Simulation summary

crystal	space group	case	theory	result	measured
K2GeTeO6	R3	-	r2SCANh	computed band gap 4.7 eV	-
PbCu2O2	C2/c	-	r2SCAN+rVV10	enthalpy of formation -0.8 eV/atom	-
tavorite-type Fe(SO4)(OH)	C2/c	-	PBEsol	magnetization M 0.0 μB/atom	-
(C4H8Se2)(C2I2)	C2/m	-	r2SCAN+D4	calculated density 2.84 g/cm^3; energy above the convex hull of competing phases 321 meV/atom	-
ZrRh	Pm-3m	-	r2SCAN	calculated density 9.13 g/cm^3; energy above the convex hull of competing phases 77 meV/atom; cohesive energy per atom 6.36 eV/atom; DOS(EF) 0.93 per eV per atom	-
Mg2VNi3Sb3	Imm2	-	HSE06	computed band gap 0.5 eV	-
Ba3Ni2O4(PO4)2	C2/m	-	PBE0	calculated density 4.90 g/cm^3	-
LuRh3Tl2	P-3m1	-	r2SCAN	atomic volume 18 Å³/atom	-
Gd3PSe3	R3c	-	PBE	enthalpy of formation -1.8 eV/atom	-
Zr2TiI6	P-1	-	r2SCAN+rVV10	enthalpy of formation -0.9 eV/atom	-
MnFe2O4	P2/m	-	r2SCAN+U	computed Eg^dir 0.96 eV	-
α-HgS	-	-	r2SCAN	compression modulus 17 GPa	bulk modulus 19.4 GPa (α (cinnabar), 298 K)
hexagonal Ag2O	P-3m1	-	PBE	atomic volume 15 Å³/atom	Ag2O (Pn-3m): volume 17.98 Å³/atom (diffraction)
Li2SiF6	P312	-	DD-r2SCANH	DD-r2SCANH minimum direct gap minus fundamental gap 0.17 eV	-
CuBr2	I-42d	-	r2SCAN+rVV10	magnetization M 0.0 μB/atom	-
YRuB3	Cmcm	no spin	PBE	compression modulus 136 GPa	-